First-principles data

## KSnS₃ (P-1, triclinic)
r²SCAN results
remark: without LO-TO splitting
highest zone-center phonon frequency: 469 cm-1

## Na₇TaO₆ (R3, rhombohedral)
MACE-MPA-0+D3(BJ) (machine-learned potential) results
volume: 13.0 Å³/atom

## Sr₂Ca₂Mg₂Sb₃As (Cm, monoclinic)
MACE-MPA-0 (machine-learned potential) results
volume: 30.6 Å³/atom

## KHBrI (P1, triclinic)
PBE0 results
calculated band gap: 5.48 eV

## Be₃ZnSeTe₃ (Pm, monoclinic), (100) plane strained biaxially by +1%
HSE results
calculated smallest direct gap: 2.343 eV
energy relative to the unstrained cell: 1.914 meV/atom
mean in-plane stress, positive in tension: 1.336 GPa

## NiSi (Fm-3m, cubic)
PBEsol+DMFT results
largest lasting moment of a d shell in the paramagnet: 0.024 μB
largest instantaneous moment of a d shell: 0.968 μB
mass enhancement of the quasiparticles: 1.109

## PdCd₃ (Fmmm, orthorhombic)
HSE results
calculated band gap: 0.00 eV

## BaAuIn₃ (I4mm, tetragonal)
HSE results
bulk modulus: 50 GPa

## VMnAl₂ (F-43m, cubic), uniaxially strained by -1% along [110]
HSE results
remark: without LO-TO splitting
highest zone-center phonon frequency: 436 cm-1

## GaAl₂P₃ (P3m1, trigonal), (0001) plane strained biaxially by -3.6%
r²SCAN results
volume: 19.3 Å³/atom

## B2 RhAl (Pm-3m), -2% uniaxial strain along [110]
r²SCAN results
density: 8.236 g/cm³
mean distance to the nearest neighbour: 2.552 Å
shortest distance from Rh to its first shell of neighbours: 2.552 Å
longest distance from Rh to its first shell of neighbours: 2.592 Å
mean transverse strain: 0.598 %
expt.: unstrained RhAl (Pm-3m): density = 8.1 g/cm³ (X-ray)

## TiSi₃C₄ (Amm2, orthorhombic), (001) plane strained biaxially by +1%
PBEsol+DMFT results
largest lasting moment of a d shell in the paramagnet: 0.038 μB
largest instantaneous moment of a d shell: 1.434 μB

## KAlC₂O₆ (R-3, rhombohedral)
GGA-PBEsol results
bulk modulus: 65 GPa

## CaLaSi₂ (Amm2, orthorhombic)
HSE results
volume: 24.6 Å³/atom

## Ta₂WNi (P4/mmm, tetragonal)
vdW-DF3-opt1 results
volume: 15.4 Å³/atom

## BaSr₂ZnSi₂O₈ (P-3m1, trigonal), (11-20)-plane biaxial strain: -2.25%, cell clamped out of plane
GGA-PBEsol results
remark: without LO-TO splitting
highest zone-center phonon frequency: 1033 cm-1

## antifluorite Li₂O
r²SCAN results
remark: without LO-TO splitting
highest zone-center phonon frequency: 546 cm-1
expt.: highest zone-centre phonon = 520 cm⁻¹ (antifluorite, powder, Raman spectroscopy)

## SrCoO₆I (P312, trigonal)
BLYP results
mean electron effective mass: 1.44 m_e

## ScZrRuPt (F-43m)
PBEsol+DMFT results
largest lasting moment of a d shell in the paramagnet: 0.123 μB
largest instantaneous moment of a d shell: 1.472 μB
mass enhancement of the quasiparticles: 1.063

## CaMg₂P₂O₈ (P-3, trigonal)
HSE results
calculated band gap: 6.84 eV

## WO₂ (Fm-3m, cubic), under 10 GPa pressure
DFT-LDA results
density of states within about 0.2 eV of the Fermi level: 1.266 states/eV per atom
mean Fermi velocity: 2.291 10⁵ m/s

## NbWMo₂Se₈ (Pmm2, orthorhombic)
HSE06+D3(BJ) results
density of states within about 0.4 eV of the Fermi level: 0.208 states/eV per atom

## Ag₂HgO₄ (I4₁/a, tetragonal)
DFT-LDA results
calculated smallest direct gap: 0.756 eV

## CsClBr₆ (R-3m, rhombohedral)
GGA-PBEsol results
calculated band gap: 1.27 eV